Calculated properties

Compound	Space group	Case	Method	Atomic volume [Å3/atom]	lab value
BaSrZr2O6	Imm2	at 20 GPa	PBEsol	12.8	-
ZrCl4	P2/c	-2.4% biaxial strain in the (010) plane	PET-MAD-S 1.6+D3(BJ) (machine-learned potential)	26.6	unstrained ZrCl4 (P2/c): volume 27.82 Å³/atom (diffraction)